Computed values

crystal, symmetry, system, theory, remark, result, measured
CuSb, P21/m, -, GGA-PBEsol, -, density of states within about 0.2 eV of the Fermi energy 0.405 states/eV per atom; Fermi-surface average of v_F 9.680 10⁵ m/s, -
MgLi2SiS4, I-42m, -, r²SCAN, without LO-TO splitting, ω_max(Γ) 528 cm⁻¹, -
Tl3AsSeS2, Cm, -, GW (G0W0@PBE), -, computed minimum direct energy gap 1.445 eV, -
Fe2Pt3Ni2, Cm, -3% biaxial strain in the (010) plane, r²SCAN, -, computed E_gap 0.00 eV, -
Ca2PbO4, I4/mmm, -, SevenNet-l3i5 (machine-learned potential), -, atomic volume 15.6 A^3/atom, Ca2PbO4 (Pbam): volume = 13.73 Å³/atom (diffraction)
Cu2FeAlO4, P312, -, PBEsol+DMFT, -, max. long-lived d moment (PM state) 4.755 Bohr magnetons; largest instantaneous d-electron local moment 4.779 Bohr magnetons, -
Sn4H6Cl10Ge4, P-1, -, rVV10, -, atomic volume 24.0 A^3/atom, -
C4H21NO6, P21/m, pressurized to 2 GPa, rVV10, -, frequency of the lowest Γ-point optical mode (negative values denote imaginary frequencies) 38.64 cm⁻¹, -
Ir6CdAl5, Cmmm, -, r²SCAN, -, density of states within about 0.4 eV of the Fermi energy 0.144 states/eV per atom, -
MgHfPd2, Cmmm, -, PET-MAD-S 1.6 (machine-learned potential), without LO-TO splitting, ω_max(Γ) 266 cm⁻¹, -
K4CdZnSn2, C2/m, -, GGA-PBEsol, -, atomic volume 35.1 A^3/atom, -
TiCoPtAl, I-4m2, -, PBEsol+DMFT, -, max. long-lived d moment (PM state) 0.279 Bohr magnetons; largest instantaneous d-electron local moment 1.579 Bohr magnetons; ratio of the quasiparticle effective mass to the band mass 1.353, -
ordered Ba0.25Ca0.75Se, I4/mmm, -, EV93, -, harmonic average of the effective mass of holes over crystal directions 0.511 m0, -
NaNCO, R3m, +2.4% biaxial strain in the (0001) plane, TASK, -, electron effective mass 0.67 m0, -
MgY2Ni4Si3, P-4m2, ε_biax = +1.5% in the (110) plane, SevenNet-l3i5 (machine-learned potential), -, strain energy per atom 3.722 meV atom⁻¹; average in-plane stress (tensile positive) 2.558 GPa, -
TaPt4S7Se3, P3m1, -, LDA, -, density of states within about 0.4 eV of the Fermi energy 0.230 states/eV per atom, -
NaTaF6, Fm-3m, -, HSE, -, a-axis length 8.411 angstrom; D_calc 3.549 g/cm^3; mean nearest-neighbour distance 1.955 angstrom; shortest Ta–X distance (X in the first shell) 1.906 angstrom; distance from tantalum to the furthest atom in its first coordination sphere 1.906 angstrom, a = 8.28 Å (powder X-ray diffraction)
PtIn3, I4/mmm, -, GGA-PBEsol, doubtful: the cell is unstable against strain in DFT, second-order elastic constant C11 80.58 GPa; second-order elastic constant C12 96.55 GPa; second-order elastic constant C13 72.89 GPa; second-order elastic constant C33 116.5 GPa; second-order elastic constant C44 -15.81 GPa, -
Nb4SiC3, P63/mmc, in the unit cell of Nb4GaC3, r²SCAN, -, density of states within about 0.4 eV of the Fermi energy 0.462 states/eV per atom, -
Y3GaO6, Cmc21, -, HLE17, doubtful, harmonic average of the effective mass of holes over crystal directions 2.167 m0, -
Na2Zn2AsP, P-4m2, -, r²SCAN, -, electron effective mass 0.06 m0, -
VMoNi8, P4/m, +1.6% [100] uniaxial strain, GGA-PBEsol, -, "density of states within about 0.2 eV of the Fermi energy 1.168 states/eV per atom; strain energy per atom 1.575 meV atom⁻¹; uniaxial stress (+ tensile, − compressive) 3.054 GPa", -
Ca2LaIn9, I4/mmm, -, GGA-PBEsol, -, density of states within about 0.4 eV of the Fermi energy 0.513 states/eV per atom, -
K3MoSe4, I-43m, in the unit cell of K3MoS4, r²SCAN, -, density of states within about 0.2 eV of the Fermi energy 0.421 states/eV per atom; spin polarisation near the Fermi level 99.94 %; largest local spin magnetic moment μ_spin 0.851 Bohr magnetons, -